Computed values

[r2SCAN] Ge3C in P63mc: atomic volume = 17.2 A^3/atom
[revPBE] HfGeO4 in Cmmm: average electron effective mass = 0.30 m₀
[PBE] Hf2TiMoSi4 in Pmmm, at 12 GPa: electronic DOS in a window of about ±0.2 eV centered on the Fermi energy = 0.612 states/eV per atom
[PBE+U] MnNiP2O8 in P21/m: E_f = -2.21 eV atom⁻¹
[PBE] Nb2CSi in R-3m: atomic volume = 14.4 A^3/atom
[LDA] SnGe2SiO8 in Pmmm (remark: doubtful: it includes the strain energy of another functional's geometry): total-energy difference E − E(ordered Imm2) = 9.434 meV per atom
[r2SCAN] beta-PtO2 in Pnnm (remark: without LO-TO splitting): maximum zone-center phonon frequency (no LO-TO splitting) = 709 cm⁻¹; vs experiment: PtO2 (α, P-3m1): highest zone-centre phonon = 560 cm⁻¹ (Eg, highest of Raman-active modes only, Raman scattering)
[HSE06] Sr2AlBiO6 in Fm-3m: calculated bandgap = 1.34 eV
[MACE-MPA-0 (machine-learned potential)] ZrSi4GeN8 in I-4: atomic volume = 11.1 A^3/atom
[SevenNet-0 (machine-learned potential)] scandium gallium aluminum oxide ScGa2AlO6 in R3: elastic constant C44 = 73.98 GPa, Poisson's ratio (Voigt–Reuss–Hill average) = 0.317, longitudinal acoustic velocity (polycrystalline average) = 7.860 km/s, polycrystalline shear wave velocity = 4.072 km/s, θ_D from elastic constants = 625.6 K
[PBE0@PBE] InBAl2As4 in Pm: calculated direct gap E_g,dir = 1.848 eV
[PET-MAD-S 1.6 (machine-learned potential)] Sn2GeSi2 in R3m, -1% biaxial strain in the (0001) plane: strain energy = 2.110 meV per atom, mean in-plane stress (negative in compression) = -1.283 GPa
[PBE] intermetallic PdSn4 in Ccce (remark: doubtful): electronic DOS in a window of about ±0.2 eV centered on the Fermi energy = 0.418 states/eV per atom
[revPBE] nickel selenide NiSe, 2D sheet: E_vac − E_F = 4.50 eV
[PBE] B2 NiAl: atomic volume = 12.1 A^3/atom; vs experiment: volume = 11.96 Å³/atom (diffraction)
[r2SCAN] intermetallic Cu2PdSn in Fm-3m (remark: doubtful): electronic DOS in a window of about ±0.2 eV centered on the Fermi energy = 0.314 states/eV per atom, ⟨v_F⟩ = 10.36 10⁵ m/s
[PBE] barium titanium tin oxide Ba2TiSnO6 in Pmm2, -2.4% biaxial strain in the (100) plane: direction-averaged hole mass m_h (harmonic mean) = 1.082 m₀, strain energy = 13.84 meV per atom, mean in-plane stress (negative in compression) = -6.698 GPa
[GFN1-xTB (tight binding)] zinc-blende GeC, -2.25% biaxial strain in the (110) plane, other dimensions held: calculated direct gap E_g,dir = 3.492 eV
[rSCAN] GeSiS2Se2 in C2, C2 order with 50% unlike pairs (remark: doubtful: it includes the strain energy of another functional's geometry): E_f = -0.47 eV atom⁻¹
[PBE] epsilon-Ag3Sn, +1.5% biaxial strain in the (001) plane: lattice parameter a = 4.962 angstrom, unit-cell edge length b = 6.180 angstrom, c-axis length = 5.130 angstrom, mass density = 9.336 g cm⁻³, average nearest-neighbor distance = 2.961 angstrom, shortest Sn nearest-neighbour distance = 2.970 angstrom; vs experiment: Ag3Sn (Pmmn): a = 4.78, b = 5.968, c = 5.184 Å (diffraction, on the paper's own axes); unstrained Ag3Sn (Cu3Ti type (oP8), Pmmn): density = 9.93 g/cm³
[HSE06] magnesium zinc tungsten oxide MgZnW2O8 in P2: calculated direct gap E_g,dir = 4.349 eV
[SevenNet-l3i5 (machine-learned potential)] GeZr2O6 in C2 (remark: doubtful): atomic volume = 23.1 A^3/atom
[SevenNet-l3i5 (machine-learned potential)] barium strontium zirconium oxide BaSrZr2O6 in P4/mmm: elastic constant C44 = 70.38 GPa, Poisson's ratio (Voigt–Reuss–Hill average) = 0.261, longitudinal acoustic velocity (polycrystalline average) = 6.922 km/s, polycrystalline shear wave velocity = 3.937 km/s, θ_D from elastic constants = 527.2 K
[HSE06@PBE] In3GaTeSe3 in P3m1, at 0.5 GPa: calculated bandgap = 0.67 eV
[PBE+D3] Ga5Al3Se8 in P3m1, +3% biaxial strain in the (0001) plane, other dimensions held: average electron effective mass = 0.12 m₀
[r2SCAN] TiMoS2Te2 in P-6m2, +1% biaxial strain in the (0001) plane: electronic DOS in a window of about ±0.2 eV centered on the Fermi energy = 0.681 states/eV per atom
[PBE] Fe5Ni in R-3m, +1.6% biaxial strain in the (11-20) plane: c-axis length = 19.28 angstrom, mass density = 6.757 g cm⁻³, average nearest-neighbor distance = 2.370 angstrom, shortest Ni nearest-neighbour distance = 2.373 angstrom, maximum first-shell bond length around nickel = 2.401 angstrom, out-of-plane strain normal to (11-20) = -2.695 %
[r2SCAN] SnSiGeO6 in P1: direction-averaged hole mass m_h (harmonic mean) = 3.742 m₀
[r2SCAN] titanium palladium nickel silicide Ti4PdNi3Si4 in Pm: mean Pd-site bond distance (CN = 12) = 2.689 angstrom
[TPSS] SnSi6Ge7 in R3m: atomic volume = 22.9 A^3/atom
[PBE] CuAu-type CuInS2: E_f = -0.49 eV atom⁻¹; vs experiment: CuInS2 (I-42d): formation enthalpy = -221.7 kJ/mol
[WC] rock-salt NiO (remark: doubtful): electronic DOS in a window of about ±0.2 eV centered on the Fermi energy = 0.882 states/eV per atom, ⟨v_F⟩ = 4.291 10⁵ m/s